Formula	Symmetry	Method	Remark	Maximum zone-center phonon frequency (no LO-TO splitting) [cm-1]	measured
ordered Zr0.5Ti0.5O2	I-4m2, #119	SevenNet-l3i5 (machine-learned potential)	without LO-TO splitting	637	Zr0.5Ti0.5O2 (alloy, Pbcn): highest zone-centre phonon 799 cm⁻¹ (Raman spectroscopy)